{"compound": "cubic K3Bi", "method": "WC", "calculated smallest direct gap [eV]": 0.308}
{"compound": "ZrMoSi", "space_group": "P-62m", "method": "MACE-MPA-0 (machine-learned potential)", "volume [Å³ per atom]": 16.8}
{"compound": "InGa2N2As", "space_group": "I-4m2", "method": "WC", "calculated band gap [eV]": 0.00}
{"compound": "ordered Hf0.5Zr0.5O2", "space_group": "P-4m2, #115", "system": "biaxially strained by +1.5% in the (001) plane, cell otherwise fixed", "method": "PBEsol", "mean distance to the nearest neighbour [Å]": 2.079, "shortest distance from Zr to its first shell of neighbours [Å]": 2.085, "longest distance from Zr to its first shell of neighbours [Å]": 2.085}
{"compound": "CdI2-type HfS2", "method": "HSE06", "calculated band gap [eV]": 1.63, "observed": "band gap 2.01 eV (CdI2-type layered hexagonal, single crystal, 300 K, optical absorption)"}
{"compound": "HfZr2TiSi4", "space_group": "Pmm2", "system": "at 8 GPa", "method": "LDA", "volume [Å³ per atom]": 15.4}
{"compound": "KBaTiNbO6", "space_group": "F-43m, #216", "method": "PBEsol", "mean electron effective mass [electron masses]": 0.47}
{"compound": "full-Heusler Co2MnSi", "method": "PBE", "elastic Debye temperature [K]": 568.5, "observed": "Debye temperature 520 K (calorimetric, low-temperature specific heat)"}
{"compound": "β-Ca", "method": "PET-OMAD-S (machine-learned potential)", "volume [Å³ per atom]": 40.0, "observed": "Ca (Fm-3m): volume 43.63 Å³/atom (299 K, diffraction)"}
{"compound": "SnPbSi6", "space_group": "R3m", "method": "PBE", "volume [Å³ per atom]": 24.3}
{"compound": "ordered Bi2S1.5Te1.5", "space_group": "R3m, #160", "system": "-2% uniaxial strain parallel to [1-100]", "method": "PBE+D3(BJ)", "lattice constant a [Å]": 4.130, "lattice constant c [Å]": 58.12, "density [g/cm³]": 7.535, "mean distance to the nearest neighbour [Å]": 2.938, "shortest distance from Te to its first shell of neighbours [Å]": 3.008, "longest distance from Te to its first shell of neighbours [Å]": 3.030}
{"compound": "In2Ga2S3Te", "system": "sheet", "method": "PBE", "lattice constant a [Å]": 3.905, "lattice constant b [Å]": 13.44, "mean distance to the nearest neighbour [Å]": 2.482, "height between the outermost atoms [Å]": 5.689}
{"compound": "Li3As2SbO6", "space_group": "C2/m, #12", "method": "r2SCAN", "hole mass (harmonic mean over directions) [m_e]": 1.423}
{"compound": "MnAu", "space_group": "C2/m, #12", "system": "biaxial ε∥ = -1.5%, (100) plane", "method": "PBE", "density of states within about 0.4 eV of the Fermi level [states/eV per atom]": 0.780, "largest spin moment on one atom [μB]": 3.540, "observed": "unstrained MnAu (CsCl type, tetragonally distorted at room temperature, P4/mmm): ordered moment 4.6 μB (for Mn, extrapolated to 0 K)"}
{"compound": "BaSnO2S", "space_group": "P4/mmm, #123", "method": "PBE", "remark": "doubtful", "density of states within about 0.2 eV of the Fermi level [states/eV per atom]": 0.116}
{"compound": "CoFe", "space_group": "Pm-3m, #221", "method": "LDA", "remark": "doubtful: it includes the strain energy of another functional's geometry", "energy relative to the P-6m2 structure [meV/atom]": 90.23}
{"compound": "KLi2CuO2", "space_group": "I4mm, #107", "method": "AM05", "remark": "doubtful", "hole mass (harmonic mean over directions) [m_e]": 2.250}
{"compound": "Cd5MgS6", "space_group": "Cm, #8", "method": "PBE", "formation energy [eV per atom]": -0.76}
{"compound": "MoSTe", "system": "two-dimensional crystal", "method": "revPBE+SOC", "remark": "doubtful", "electron affinity [eV]": 4.79}
{"compound": "tetragonal BaTiO3", "space_group": "P4mm", "method": "HSE06", "calculated band gap [eV]": 3.24, "observed": "band gap 3.3 eV (n-type)"}
{"compound": "CoNiB", "space_group": "Ima2, #46", "system": "biaxial ε∥ = -0.8%, (001) plane", "method": "PBEsol", "lattice constant a [Å]": 4.124, "lattice constant b [Å]": 4.877, "lattice constant c [Å]": 4.959, "density [g/cm³]": 8.554, "mean distance to the nearest neighbour [Å]": 2.084, "shortest distance from Co to its first shell of neighbours [Å]": 2.095}
{"compound": "AlSb", "space_group": "F-43m, #216", "system": "biaxial ε∥ = +3%, (111) plane", "method": "GW (G₀W₀@PBE)", "calculated smallest direct gap [eV]": 1.558, "observed": "unstrained AlSb (F-43m): smallest direct gap 2.22 eV (300 K, optical)"}
{"compound": "Sn2ZrTiO6", "space_group": "P4mm, #99", "method": "PBEsol+U", "remark": "doubtful: it includes the strain energy of another functional's geometry", "energy relative to the Pmm2 structure [meV/atom]": -8.05}
{"compound": "NbPbPCl", "system": "two-dimensional crystal", "method": "RPBE", "remark": "doubtful", "work function [eV]": 3.78}